formula, symmetry, case, functional, remark, result, lab value
rock-salt HfC, -, +0.5% [001] uniaxial strain, AM05, -, volume 12 Å3/atom, -
InZnVO4, "P2221, no. 17", -, r2SCAN, -, largest atomic spin magnetic moment 1.840 μB, -
ordered Ta0.5Nb0.5Ru, "P4/mmm, no. 123", -, MACE-MPA-0 (machine-learned potential), without LO-TO splitting, highest phonon wavenumber at q = 0 (without LO–TO splitting) 183 cm^-1, -
cubic BaTiO3, -, -, PBE+U, -, calculated minimum direct energy gap 2.195 eV, "band gap 3.41 eV (thermal gap from high-temperature equilibrium conductivity (above 600 C), conductivity minimum vs PO2)"
InS, -, "sheet, +3% biaxial strain in its plane", PBEsol, -, ionisation energy 6.2 eV, -
CsMnCl3, R-3m, +1.5% uniaxial strain along [1-100], PBEsol, not the ground state; doubtful, hole effective mass (harmonic mean over directions) 1.406 m_0, -
LiLu2Pt, Fm-3m, -, rSCAN, -, average DOS within approximately ±0.2 eV of the Fermi level 0.685 states/eV per atom; mean Fermi velocity ⟨vF⟩ 3.320 10⁵ m/s, -
NaLiSiH6, "F-43m, no. 216", -0.5% [111] uniaxial strain, PBEsol+D3(BJ), without LO-TO splitting, highest phonon wavenumber at q = 0 (without LO–TO splitting) 1981 cm^-1, -
HfPt3S8, "C2/m, no. 12", with the lattice vectors of HfPt3Se8, HSE06, -, calculated band gap 1.5 eV, -
Li2GeWS6, R3, -, rev-vdW-DF2, -, calculated band gap 0.0 eV, -
ordered Ga0.5Al0.5P, "P-4m2, no. 115", -, LDA (VWN), doubtful, CBM effective mass 0.40 m_0, -
PtPdNi2Si4, Pm, +1.2% biaxial strain in the (001) plane, PBE, -, volume 14 Å3/atom, -
TiWN2, "P-6, no. 174", -, PBE, -, calculated band gap 0.0 eV, -
La3Mn2Co7Ga6, "Cmmm, no. 65", -, PBE, -, volume 16 Å3/atom, -
AuCuSn2, Pmma, -, PBE, -, average DOS within approximately ±0.2 eV of the Fermi level 0.350 states/eV per atom, -
Ga3AlP4, Amm2, +2% biaxial strain in the (001) plane, GW (G0W0@PBE), -, calculated band gap 2.0 eV, -
AlB3As4, P-43m, -1.5% biaxial strain in the (001) plane, PBEsol, -, density 4.790 g/cm^3; average nearest-neighbour interatomic distance 2.140 Å; shortest Al–X distance (X in the first shell) 2.310 Å; longest Al–X distance (X = first-shell neighbor) 2.310 Å; out-of-plane strain ε⊥ for the (001) orientation 1.038 %, -
TiVO4, "Pmmm, no. 47", -, PBE, -, longest Ti–X distance (X = first-shell neighbor) 2.010 Å, -
ordered In0.5Al0.5P0.75As0.25, "R3m, no. 160", -, LAK, -, calculated minimum direct energy gap 2.248 eV, -
Ba3SeTe2, P-6m2, -, PBEsol, -, bulk elastic modulus 33 GPa, -
ordered GaP0.6As0.4, "R3m, no. 160", -, SevenNet-l3i5 (machine-learned potential), -, C44 31.02 GPa, -
monoclinic ZrO2, -, under 16 GPa, PET-MAD-S 1.6+D3(BJ) (machine-learned potential), -, volume 10 Å3/atom, ZrO2 (P21/c) at ambient pressure: volume 11.74 Å³/atom (diffraction)
alpha-MnSO4, -, +1.5% biaxial strain parallel to (100), HSE03, -, largest atomic spin magnetic moment 4.628 μB, "unstrained MnSO4 (orthorhombic, Cmcm): ordered moment 4.8 μB (for Mn, 4.2 K)"
L12 Fe3Ni, "Pm-3m, no. 221", -, SCAN, -, average DOS within approximately ±0.2 eV of the Fermi level 0.948 states/eV per atom; mean Fermi velocity ⟨vF⟩ 3.375 10⁵ m/s; spin polarization near the Fermi level -71.54 %; largest atomic spin magnetic moment 2.707 μB, -